- Ba2SrTiSn2O9 (P-3m1): rigid-ion Morse (force field) mean atomic volume 13.4 Å³ per atom
- Ca2Co4B4ON (Cmmm): PBEsol mean atomic volume 10.1 Å³ per atom
- ScMg3AlO6 (R3m): r2SCAN mean atomic volume 11.1 Å³ per atom
- L10 IrMn (P4/mmm), +1.5% uniaxial strain along [001]: PBEsol mean atomic volume 12.7 Å³ per atom [experiment: unstrained IrMn (P4/mmm): volume = 13.53 Å³/atom (diffraction)]
- Ga2Al2P3Sb (C2), at a pressure of 3 GPa: r2SCAN mean atomic volume 21.5 Å³ per atom
- Hf2WN3 (Immm): PET-OMat-S (machine-learned potential) mean atomic volume 11.2 Å³ per atom
- RhNiCuSi (F-43m): AM05 mean atomic volume 11.6 Å³ per atom
- In3Al3Sb2As4 (P3m1), (11-20) plane strained biaxially by -1%: MACE-MPA-0 (machine-learned potential) mean atomic volume 28.2 Å³ per atom
- CsRb2MnO4 (I-4): r2SCAN mean atomic volume 23.3 Å³ per atom
- TiMo5Sb2 (P-4m2): r2SCAN mean atomic volume 16.5 Å³ per atom
- CaNbOsGa (F-43m): r2SCAN mean atomic volume 16.9 Å³ per atom
- Lu3GaN (Pm-3m): PBEsol mean atomic volume 18.8 Å³ per atom
- TiNb2Si6 (C222): BEEF-vdW mean atomic volume 14.5 Å³ per atom
- Li2HgSiS2Se2 (Fmm2): HISS+SOC mean atomic volume 21.9 Å³ per atom
- ZnHgSnGeP4 (I-4): PBEsol mean atomic volume 22.2 Å³ per atom
- In2Ga2PAs3 (P3m1), at a pressure of 2 GPa: HSE06 mean atomic volume 24.3 Å³ per atom
- AlPSiS (P3m1): optB88-vdW mean atomic volume 21.5 Å³ per atom
- HfS2 (hafnium(IV) sulfide) (C2/m): PET-OMAD-S (machine-learned potential) mean atomic volume 21.6 Å³ per atom
- NaLiAl2Se4 (I-4): PBEsol mean atomic volume 24.6 Å³ per atom
- TiIr (Pnma): optB88-vdW mean atomic volume 15.4 Å³ per atom [experiment: TiIr (P4/mmm): volume = 15.21 Å³/atom (diffraction)]
- WIr7 (Fm-3m): GFN1-xTB (tight binding) mean atomic volume 15.3 Å³ per atom
- alpha-stannous sulfide (Pnma): optPBE-vdW mean atomic volume 26.2 Å³ per atom [experiment: volume = 24.19 Å³/atom (diffraction)]
- PbSnS2 (P2_1/m): rVV10 mean atomic volume 26.4 Å³ per atom
- MgZrFe4 (F-43m): PBEsol mean atomic volume 13.2 Å³ per atom